DFT results

| formula | symmetry | case | functional | remark | result | experimental value |
|---|---|---|---|---|---|---|
| Zr2GaC | P63/mmc | - | HSEsol | - | density of states within about 0.2 eV of the Fermi level 0.230 states/eV per atom | - |
| rhombohedral lanthanum lead titanium oxide La$_{2}$PbTiO$_{6}$ | R$\bar{3}$ | - | MACE-MPA-0 (machine-learned potential) | - | shear modulus (Hill average) 39.16 GPa; Young's modulus (Hill average) 103.5 GPa; elastic constant C11 216.8 GPa; elastic constant C12 116.5 GPa; elastic constant C13 44.47 GPa; elastic constant C33 110.5 GPa | - |
| tetragonal RbHS | I4/m | - | PBEsol | - | lowest optical phonon at the zone centre (negative if imaginary) 44.50 cm⁻¹; mean electronic relative permittivity 3.561; long-wavelength refractive index (mean over directions) 1.887 | - |
| monoclinic intermetallic Ca$_{2}$PdZn$_{2}$ | C2/m | - | PBEsol | - | volume 21.2 Å³ per atom | - |
| cubic mercury lead sulfide HgPb$_{3}$S$_{4}$ | P$\bar{4}$3m | - | r2SCAN | doubtful: the gap is so narrow that the bands may be inverted | mean electron effective mass 0.25 electron masses | - |
| rock-salt InN | Fm-3m | -0.8% biaxial strain in the (110) plane | HSE06 | - | theoretical smallest direct gap 1.981 eV; energy relative to the unstrained cell 2.026 meV/atom; mean in-plane stress, positive in tension -3.280 GPa | unstrained InN (wurtzite, P63mc): band gap 0.7 eV (298 K, approximate) |
| monoclinic copper cadmium aluminum sulfide CuCdAlS$_{3}$ | Cm | - | r2SCAN | - | mean electron effective mass 0.21 electron masses | - |
| Pb3W2N6 | I4/mmm | - | optB88-vdW | - | density of states within about 0.4 eV of the Fermi level 0.103 states/eV per atom | - |
| tetragonal Nb$_{2}$PbBaN$_{2}$O$_{4}$ | I4mm | - | TM | - | theoretical band gap 1.06 eV | - |
| tetragonal intermetallic RuPt | P4/mmm | - | HISS | - | density of states within about 0.2 eV of the Fermi level 0.933 states/eV per atom; mean Fermi velocity 6.170 10⁵ m/s | - |
| Ag2HgSnS4 | I-42m | -0.5% uniaxial strain along [001] | HISS | - | theoretical band gap 1.54 eV | unstrained Ag2HgSnS4 (orthorhombic): band gap 1.45 eV (77 K) |
| tetragonal intermetallic Zr$_{2}$Cu$_{3}$ | P4/nmm | - | MACE-MPA-0 (machine-learned potential) | - | shear modulus (Hill average) 34.89 GPa; Young's modulus (Hill average) 94.93 GPa; elastic constant C11 135.0 GPa; elastic constant C12 95.33 GPa; elastic constant C13 105.7 GPa; elastic constant C33 137.4 GPa | Zr2Cu3 (amorphous): Young's modulus 74.5 GPa (293 K) |
| monoclinic BiCaBO$_{4}$ | C2/m | - | M05-2X | - | theoretical band gap 8.04 eV | - |
| orthorhombic GaIn$_{3}$NAs$_{3}$ | Amm2 | - | PET-OMat-S (machine-learned potential) | - | lowest optical phonon at the zone centre (negative if imaginary) -68.70 cm⁻¹ | - |
| trigonal Zr$_{3}$S$_{3}$Se$_{2}$Te | P3m1 | (0001) biaxial strain, ε = -1.6% | BEEF-vdW | - | density of states within about 0.2 eV of the Fermi level 0.224 states/eV per atom; energy relative to the unstrained cell 4.732 meV/atom; mean in-plane stress, positive in tension -1.876 GPa | - |
| rhombohedral GeTe | R$\bar{3}$m | - | LDA | - | formation energy -0.06 eV per atom | GeTe (R3m): formation enthalpy -49.6 kJ/mol, or -0.257 eV per atom (at 298 K) |